Relaxed structures from a DFT study of Se on O's site in Y3Al5O12 (Ia-3d)

They can include metastable forms and reference structures, such as a clean host or a free molecule. Learned potentials proposed many of the starting structures, and made any amorphous part.

A periodic cell (Al20O47SeY12, charge +3, net moment 1 μB), relaxed in DD-RSH-CAM with forces of up to 0.17 eV/Å left:
80
Lattice="6.0052 6.0052 -6.0052 6.0052 6.0052 6.0052 6.0052 -6.0052 -6.0052" pbc="T T T"
Al 11.989 0.032 -11.947
O 11.621 0.66 -10.219
Al 10.479 0.054 -9.061
Al 9.103 2.919 -9.088
Al 9.008 -2.835 -9.005
O 13.257 2.447 -8.609
O 9.365 1.233 -8.362
Al 12.051 3.001 -7.461
O 8.273 3.543 -7.193
O 7.824 -0.331 -6.584
O 6.655 -4.197 -6.36
O 12.515 4.32 -6.368
O 11.536 1.778 -6.24
Al 9.025 -1.472 -5.997
Al 6.021 -0.012 -6.015
Y 8.981 1.503 -5.957
Y 15.066 4.521 -6.004
Al 8.898 4.519 -5.847
O 6.589 1.792 -5.621
O 10.282 -0.321 -5.436
O 13.885 6.403 -5.395
O 7.749 5.675 -5.264
O 14.46 2.655 -4.814
O 9.588 3.383 -4.778
O 8.435 -2.554 -4.75
Y 6.026 -2.979 -4.477
Al 5.976 3.002 -4.489
Y 11.827 3.314 -4.473
O 11.583 5.555 -4.278
O 6.383 -0.57 -4.201
O 8.673 1.203 -3.582
O 15.349 4.855 -3.615
O 9.366 7.268 -3.587
O 7.202 3.555 -3.356
O 13.233 8.431 -3.364
O 4.729 2.422 -3.344
Y 4.553 0.071 -3.15
Al 9.003 -2.95 -2.975
Al 7.522 0.011 -2.985
Y 7.495 6.02 -3.005
Al 10.483 6.062 -2.978
Y 13.506 6.077 -2.969
Y 10.518 0.004 -2.892
Al 8.982 2.996 -2.945
O 13.2 3.681 -2.665
O 4.822 -2.507 -2.592
O 10.774 2.445 -2.604
O 9.376 4.811 -2.438
O 8.668 -1.164 -2.348
Al 2.083 -0.75 -2.053
O 5.583 5.373 -1.895
O 6.34 0.602 -1.782
O 11.647 6.604 -1.787
Y 6.001 2.98 -1.514
Al 12.033 3.013 -1.49
Y 11.931 8.959 -1.477
O 8.395 2.649 -1.189
O 3.519 3.329 -1.208
O 9.607 8.661 -1.212
O 3.585 -0.308 -0.992
O 7.78 6.351 -0.706
O 10.252 0.375 -0.609
O 11.441 4.226 -0.351
Al 5.944 5.934 -0.262
Al 8.994 7.49 -0.071
Al 6.216 0.129 0.019
Al 9.066 1.525 -0.024
Y 9.009 4.508 0.008
Y 2.988 1.575 0.178
O 6.559 4.259 0.338
O 5.426 1.798 0.355
O 11.378 10.226 0.407
O 10.199 6.374 0.563
O 9.659 2.625 1.181
Al 6.015 3.045 1.512
Se 7.17 6.95 2.038
O 8.788 4.674 2.471
O 4.803 3.638 2.648
O 8.352 7.105 3.335
O 6.393 5.37 4.312

A periodic cell (Al20O47SeY12, charge +2), relaxed in DD-RSH-CAM with forces of up to 0.44 eV/Å left:
80
Lattice="6.0052 6.0052 -6.0052 6.0052 6.0052 6.0052 6.0052 -6.0052 -6.0052" pbc="T T T"
O 11.618 0.59 -10.254
Al 10.463 -0.029 -9.097
Al 9.051 2.974 -9.012
Al 9.021 -2.987 -8.834
O 13.241 2.43 -8.663
O 9.357 1.184 -8.458
Al 12.044 3.019 -7.524
O 8.403 3.402 -7.215
O 7.823 -0.346 -6.594
O 6.57 -4.24 -6.393
O 11.37 1.825 -6.428
O 12.649 4.224 -6.354
Al 11.945 -0.024 -6.274
Al 9.03 -1.459 -5.959
Y 8.988 1.509 -6.017
Al 8.995 4.511 -5.99
Y 15 4.537 -6.004
Al 17.981 6.015 -5.983
O 6.573 1.791 -5.638
O 7.796 5.665 -5.461
O 10.282 -0.313 -5.394
O 13.792 6.378 -5.408
O 8.432 -2.606 -4.779
O 9.516 3.371 -4.779
Y 6.013 -3.004 -4.529
Al 5.97 3 -4.509
Y 11.693 3.338 -4.518
O 6.386 -0.591 -4.235
O 11.627 5.509 -4.198
O 8.634 1.198 -3.595
O 15.317 4.728 -3.648
O 9.365 7.234 -3.566
O 4.727 2.424 -3.387
O 7.187 3.575 -3.37
O 13.215 8.444 -3.368
Y 7.502 5.973 -3.086
Al 8.989 -2.985 -3.01
Y 4.574 -0.012 -3.047
Al 7.495 0.003 -3.016
Al 8.953 2.983 -2.976
Al 10.488 6.039 -2.965
Y 13.493 6.033 -2.994
Y 10.431 0 -2.92
O 4.837 -2.426 -2.659
O 13.212 3.565 -2.684
O 10.737 2.407 -2.631
O 8.642 -1.184 -2.392
O 9.384 4.774 -2.449
O 2.801 1.172 -2.161
O 5.588 5.368 -1.904
O 6.367 0.601 -1.805
O 11.636 6.614 -1.776
Y 6.001 2.987 -1.511
Al 12.004 2.967 -1.528
Y 11.993 8.984 -1.498
O 8.376 2.628 -1.209
O 3.619 3.42 -1.158
O 9.579 8.684 -1.17
O 7.814 6.31 -0.826
O 10.168 0.344 -0.602
O 4.26 -0.42 -0.52
O 11.445 4.202 -0.395
Al 9.038 7.384 -0.182
Al 6.023 0.053 -0.019
Al 8.984 1.508 0.004
Y 9.013 4.461 -0.028
Al 12.024 5.983 -0.015
Y 3.089 1.524 0.092
O 6.572 4.256 0.327
O 5.425 1.822 0.362
O 11.388 10.223 0.374
O 10.204 6.316 0.542
O 9.595 2.639 1.193
O 8.206 8.183 1.238
Al 6.007 3.048 1.502
Se 6.975 6.975 1.73
O 8.742 4.746 2.539
O 4.781 3.62 2.646
Al 7.786 5.797 3.519
O 6.308 5.365 4.249

A periodic cell (Al20O47SeY12, charge +1, net moment 1 μB), relaxed in DD-RSH-CAM with forces of up to 0.18 eV/Å left:
80
Lattice="6.0052 6.0052 -6.0052 6.0052 6.0052 6.0052 6.0052 -6.0052 -6.0052" pbc="T T T"
Al 11.981 -0.007 -11.972
O 11.628 0.603 -10.246
Al 10.471 -0.01 -9.086
Al 9.047 2.973 -9.009
O 13.238 2.426 -8.667
O 9.358 1.196 -8.449
Al 12.035 3.012 -7.528
O 8.416 3.391 -7.207
O 7.801 -0.35 -6.608
O 6.574 -4.238 -6.395
O 11.354 1.817 -6.444
O 12.624 4.227 -6.369
Al 11.929 -0.038 -6.269
Al 9.005 -1.485 -6.01
Y 8.997 1.502 -6.012
Al 9 4.506 -5.983
Y 14.995 4.49 -5.982
O 6.581 1.784 -5.637
O 10.241 -0.344 -5.463
O 7.802 5.659 -5.43
O 13.792 6.37 -5.411
O 8.426 -2.617 -4.798
O 14.447 2.509 -4.771
O 9.542 3.371 -4.774
Y 6.015 -3.007 -4.527
Al 5.986 2.987 -4.5
Y 11.752 3.311 -4.517
O 6.387 -0.591 -4.232
Se 12.786 0.871 -4.246
O 11.628 5.507 -4.198
O 8.646 1.192 -3.595
O 15.333 4.772 -3.633
O 9.371 7.236 -3.586
O 4.774 2.398 -3.365
O 7.204 3.573 -3.37
O 13.208 8.44 -3.363
Y 7.51 5.993 -3.058
Al 8.998 -2.989 -3.01
Y 4.561 -0.008 -3.041
Al 7.505 -0.005 -3.015
Al 8.965 2.987 -2.972
Al 10.488 6.045 -2.966
Y 13.502 6.025 -2.989
Y 10.443 -0.006 -2.889
Al 2.998 2.997 -2.95
O 4.836 -2.427 -2.667
O 13.192 3.6 -2.675
O 10.729 2.433 -2.61
O 8.635 -1.202 -2.397
O 9.379 4.788 -2.439
O 2.776 1.147 -2.192
O 5.602 5.368 -1.91
O 6.372 0.593 -1.806
O 11.638 6.607 -1.776
Y 5.998 2.975 -1.521
Al 12.002 2.981 -1.522
Y 11.977 8.979 -1.487
O 8.383 2.629 -1.205
O 3.588 3.393 -1.211
O 9.597 8.658 -1.209
O 7.817 6.348 -0.788
O 10.184 0.343 -0.589
O 4.252 -0.413 -0.527
O 11.434 4.204 -0.379
Al 9.016 7.451 -0.084
Al 6.021 0.045 -0.02
Al 8.987 1.5 0.002
Y 8.996 4.487 -0.024
Al 12.013 5.987 -0.01
Y 3.072 1.521 0.053
O 6.579 4.229 0.303
O 5.422 1.817 0.357
O 11.383 10.209 0.404
O 10.199 6.327 0.565
O 9.592 2.638 1.192
Al 6.009 3.044 1.495
O 8.735 4.732 2.528
O 4.789 3.626 2.635
Al 7.748 5.782 3.483
O 6.324 5.321 4.314

A periodic cell (Al20O47SeY12), relaxed in DD-RSH-CAM:
80
Lattice="6.0052 6.0052 -6.0052 6.0052 6.0052 6.0052 6.0052 -6.0052 -6.0052" pbc="T T T"
O 11.642 0.62 -10.237
Al 10.486 0.014 -9.069
Al 9.045 2.979 -9
O 13.237 2.424 -8.675
O 9.361 1.213 -8.444
Al 12.035 3.011 -7.535
O 8.431 3.372 -7.196
O 7.771 -0.353 -6.629
O 11.348 1.813 -6.469
O 6.589 -4.234 -6.395
O 12.613 4.226 -6.379
Al 11.907 -0.057 -6.257
Al 8.971 -1.506 -6.056
Y 9.009 1.489 -6.007
Al 9.009 4.499 -5.98
Y 15.009 4.486 -5.976
Al 5.995 5.991 -5.95
O 10.195 -0.375 -5.557
O 6.577 1.782 -5.639
O 7.816 5.651 -5.403
O 13.793 6.376 -5.415
O 8.415 -2.624 -4.816
O 14.597 2.678 -4.807
O 9.57 3.364 -4.775
Y 6.017 -3.002 -4.532
Al 5.993 2.981 -4.494
Y 11.82 3.258 -4.521
O 6.385 -0.587 -4.236
Se 12.621 0.76 -4.23
O 11.635 5.494 -4.201
O 8.653 1.188 -3.593
O 15.348 4.818 -3.598
O 9.379 7.237 -3.601
O 7.22 3.565 -3.374
O 13.204 8.442 -3.362
O 4.807 2.38 -3.347
Al 9.005 -2.991 -3.013
Y 4.549 -0.008 -3.034
Al 7.507 -0.01 -3.019
Al 8.984 2.996 -2.977
Y 7.524 6.008 -3.04
Al 10.492 6.041 -2.977
Y 13.505 6.024 -2.994
Y 10.455 0.003 -2.846
O 4.841 -2.42 -2.675
O 13.199 3.598 -2.678
O 10.729 2.459 -2.59
O 8.622 -1.216 -2.403
O 9.373 4.799 -2.436
O 2.765 1.137 -2.224
O 5.625 5.367 -1.917
O 6.378 0.584 -1.803
O 11.633 6.607 -1.783
Y 6.011 2.959 -1.525
Al 12.01 2.988 -1.521
Y 11.971 8.979 -1.484
O 8.392 2.628 -1.208
O 3.575 3.369 -1.238
O 9.605 8.648 -1.234
O 7.826 6.367 -0.774
O 10.206 0.361 -0.571
O 4.248 -0.409 -0.539
O 11.432 4.207 -0.375
Al 6.019 0.031 -0.015
Y 3.061 1.513 0.028
Al 8.993 1.506 0.006
Y 8.978 4.508 -0.02
Al 11.999 5.993 -0.015
Al 8.996 7.497 -0.03
O 6.59 4.193 0.273
O 5.418 1.808 0.357
O 11.388 10.21 0.426
O 10.19 6.336 0.578
O 9.591 2.645 1.196
Al 6.006 3.044 1.49
O 8.731 4.726 2.528
O 4.79 3.627 2.629
Al 9.015 9.008 2.993
Al 7.705 5.798 3.425
O 6.354 5.296 4.371

A periodic cell (Al20O47SeY12, charge -1, net moment 1 μB), relaxed in DD-RSH-CAM with forces of up to 0.18 eV/Å left:
80
Lattice="6.0052 6.0052 -6.0052 6.0052 6.0052 6.0052 6.0052 -6.0052 -6.0052" pbc="T T T"
O 11.652 0.644 -10.226
Al 10.489 0.014 -9.075
Al 9.036 2.986 -8.986
O 13.225 2.4 -8.682
O 9.369 1.217 -8.454
Al 12.035 3.011 -7.538
O 8.466 3.371 -7.191
O 7.759 -0.354 -6.633
O 11.352 1.806 -6.48
O 6.615 -4.22 -6.387
O 12.587 4.229 -6.389
Al 11.898 -0.065 -6.27
Al 8.959 -1.512 -6.073
Y 15.084 4.484 -6.054
Y 9.005 1.485 -5.993
Al 9.015 4.501 -5.975
Al 6.01 6.003 -5.931
O 10.191 -0.389 -5.62
O 6.568 1.786 -5.636
O 7.832 5.655 -5.373
O 13.791 6.382 -5.422
O 8.396 -2.627 -4.829
O 14.583 2.675 -4.811
O 9.581 3.368 -4.769
Y 6.015 -2.996 -4.531
Al 6.013 2.98 -4.484
Y 11.839 3.259 -4.514
O 6.377 -0.573 -4.248
Se 12.571 0.735 -4.207
O 11.632 5.495 -4.206
O 8.658 1.182 -3.584
O 15.351 4.819 -3.582
O 9.374 7.229 -3.622
O 4.814 2.384 -3.351
O 7.239 3.553 -3.362
O 13.203 8.457 -3.367
Al 8.989 -3.008 -3.02
Y 4.555 -0.003 -3.04
Al 7.505 -0.005 -3.034
Al 9.003 2.981 -2.97
Al 15.023 3.019 -3.028
Y 7.526 6.008 -3.041
Al 10.489 6.041 -2.982
Y 13.505 6.046 -3.001
Y 10.464 -0.109 -2.757
O 4.846 -2.409 -2.676
O 13.207 3.605 -2.672
O 10.736 2.504 -2.575
O 8.548 -1.255 -2.42
O 9.367 4.808 -2.427
O 2.782 1.153 -2.235
O 5.632 5.355 -1.932
O 6.377 0.588 -1.814
O 11.623 6.593 -1.785
Y 6.016 2.953 -1.526
Al 12.018 2.996 -1.516
Y 11.886 9.053 -1.477
O 9.566 8.57 -1.255
O 8.393 2.628 -1.199
O 3.578 3.361 -1.243
O 7.805 6.345 -0.766
O 4.243 -0.399 -0.546
O 10.237 0.426 -0.526
O 11.43 4.21 -0.369
Al 6.027 0.022 -0.024
Y 3.059 1.515 0.025
Al 8.991 1.517 0.025
Y 8.978 4.505 -0.023
Al 11.992 6.008 -0.026
Al 8.962 7.48 -0.018
O 5.421 1.798 0.345
O 6.591 4.183 0.267
O 11.415 10.239 0.489
O 10.176 6.335 0.581
O 9.581 2.661 1.209
Al 6.006 3.031 1.478
O 8.741 4.735 2.531
O 4.761 3.597 2.573
Al 7.727 5.821 3.418
O 6.436 5.312 4.417
